Computed values

We ran HSE06 on orthorhombic AlTeI [Pbca, no. 61] and found that its volume is 41.5 Å³/atom.

When tetragonal Ti4VN4 [I4/m, no. 87] is calculated with r2SCAN, the volume is 10.3 Å³/atom.

We ran r²SCAN+rVV10 on rhombohedral SnS [R-3m, no. 166] and found that its volume is 26.2 Å³/atom. Experiment gives SnS (Pnma) a volume of 24.54 Å³/atom (diffraction).

We ran r2SCAN on triclinic Rb10Ca2O7 [P1, no. 1] and found that its volume is 24.6 Å³/atom.

We ran HSE06 on trigonal Y2WO6 [P321, no. 150] and found that its volume is 13.3 Å³/atom. Measurements on Y2WO6 (P212121) find a volume of 12.98 Å³/atom (diffraction).

When cubic Sr3LaGe4O12 [Im-3m, no. 229] is calculated with r²SCAN+rVV10, the volume is 11.4 Å³/atom.

We ran r2SCAN on orthorhombic Ge2As2S7 [Pna21, no. 33] and found that its volume is 33.3 Å³/atom.

We ran r²SCAN+rVV10 on Mg2GaSbTe2 [P3m1] and found that its volume is 31.8 Å³/atom.

We ran r2SCAN on Sr2La [P4/nmm] and found that its volume is 50.0 Å³/atom.

When CrB-type ScSi [Cmcm] is calculated with r2SCAN, the volume is 18.1 Å³/atom.

We ran r2SCAN on C54 TiGe2 [Fddd] and found that its volume is 15.9 Å³/atom. When TiGe2 (Fddd) is measured, the volume is 15.97 Å³/atom (diffraction).

We ran r²SCAN+rVV10 on cubic MgHg3Te4 [P-43m, no. 215] and found that its volume is 34.4 Å³/atom.